compound  space group  case  method  remark  result  experimental value
Ru-Cu-Al compound Ru₂CuAl  Pmn2₁  -  DFT-PBEsol  -  near-Fermi-level density of states (DOS, window half-width ≈ 0.2 eV) 0.939 states/eV per atom  -
In₃P₂Sb(1 0 0) slab  I-4m2  film 8.8 angstroms in thickness  DFT-PBE  -  ionization energy 4.70 eV  -
cubic Mg₂Si(1 1 0) slab  -  film 6.7 angstroms in thickness  DFT-r2SCAN  -  ionization energy 4.13 eV  -
thallium vanadium oxide (TlVO₃)  Pbcm  (0 1 0) surface plane, film 21.9 angstroms in thickness  HSEsol  -  theoretical E_gap 3.84 eV  -
AgAlO2  Pna21  (010) surface, 3.4 Å film  SevenNet-l3i5+D3(BJ) (machine-learned potential)  -  surface formation energy 1.52 J/m2  -
ordered SnPtSe₂.₅S₁.₅  -  nanosheet  GLLB-SC  -  hole effective mass (harmonic mean over directions) 0.412 mₑ  -
V-Mo-Ru compound V₂MoRu  Fm-3m  (1 1 0) surface plane, film 6.4 angstroms in thickness  DFT-PBEsol  -  E_vac − E_F 4.85 eV  -
ordered Ta₀.₅Nb₀.₅W₆  Cmmm  -  PET-MAD-S 1.6 (machine-learned potential)  -  arithmetic mean of the Voigt and Reuss shear moduli 112.7 GPa; Hill-averaged Young's modulus 288.1 GPa; maximum phonon frequency at Γ (simulation cell) 220.6 1/cm; mixing energy relative to TaW₆ and NbW₆ in the I4/mmm structure -0.554 meV/atom  -
β-Ag₂Te  -  -  PET-OMat-S (machine-learned potential)  -  E_f -0.06 eV per atom  formation enthalpy = -36 kJ/mol (monoclinic, 298 K)
Al3GaO6  R-3  neutral Al vacancy (site 1 of 2), 40-atom cell  PBE+D3  -  net spin magnetization integrated over the cell 3 μB; max. atomic spin moment m_s 0.269 μB  -
Ga₂AlPAs₂(11-20) slab  P3m1  film 4.0 angstroms in thickness  SCAN  doubtful: it includes the strain energy of another functional's geometry  surface formation energy 0.64 J/m2  -
orthorhombic tridymite (SiO₂)  C222₁  (1 1 0) surface plane, film 13.2 angstroms in thickness  PBE+D3(BJ)  -  ionization energy 6.50 eV  SiO2 (amorphous): ionisation energy = 9.4 eV
AlH3  Pnnm  (010) surface, 3.7 Å film  DFT-PBEsol  -  E_vac − E_CBM 3.04 eV  -
AlSc4N5  R-3m  -  DFT-PBE  -  theoretical gap between the highest occupied and lowest unoccupied levels 0.191 eV  -
HfZr₂CN₂(0 0 1) slab  Immm  film 4.9 angstroms in thickness  DFT-PBE  -  mean NN distance 2.235 Å; z_max − z_min of the slab's atomic positions 3.072 Å; minimum nearest-neighbour distance 2.229 Å  -
yttrium bismuth telluride (YBiTe₃)  R3m  nanosheet, 1-layer slab  HSE06@PBE  doubtful  ionization energy 6.36 eV  -
titanium niobium nitride (Ti₄NbN₅)  C2/m  C(N) (next to 2 Nb and 4 Ti), substitution level 1/15  DFT-PBEsol  -  ΔE_sub 1.59 eV  -
Ru-Al compound RuAl  P2₁3  (0 0 1) surface plane, film 9.5 angstroms in thickness  DFT (LDA)  -  theoretical E_gap 0.00 eV  bulk RuAl (Pm-3m): band gap = 0 eV (metallic, no gap)
Cu2Al3  P-3m1  (0001) surface, 15.0 Å film  DFT-PBE  doubtful: it includes the strain energy of another functional's geometry  surface formation energy 1.15 J/m2  -
ordered In₀.₅Ga₀.₅S₀.₂₅Se₀.₇₅  P3m1  -  PBE+D3(BJ)  -  arithmetic mean of the Voigt and Reuss shear moduli 16.22 GPa; Hill-averaged Young's modulus 41.07 GPa; elastic stiffness c11 75.34 GPa; elastic stiffness c12 22.40 GPa  -
alpha-MoB₂  -  V(B)⁰, 24 atoms per supercell  DFT-r2SCAN  -  near-Fermi-level density of states (DOS, window half-width ≈ 0.4 eV) 0.435 states/eV per atom  -
Sc2InAl3N6  P31m  Ge substituting for N (next to 3 Al and 1 In), 1 in 18  DFT-PBE  -  net spin magnetization integrated over the cell 1 μB; max. atomic spin moment m_s 0.183 μB  -
Al2PAs  R3m  neutral As interstitial, 28-atom cell  optB86b-vdW  doubtful: the moment doesn't fit the electron count, so bands are partly filled on this k-mesh  net spin magnetization integrated over the cell 0.829 μB; max. atomic spin moment m_s 0.144 μB  -
RuCoNiAl  F-43m  -  MS2  -  near-Fermi-level density of states (DOS, window half-width ≈ 0.4 eV) 0.683 states/eV per atom; spin polarization ratio near the Fermi energy 17.09 %; max. atomic spin moment m_s 1.282 μB  -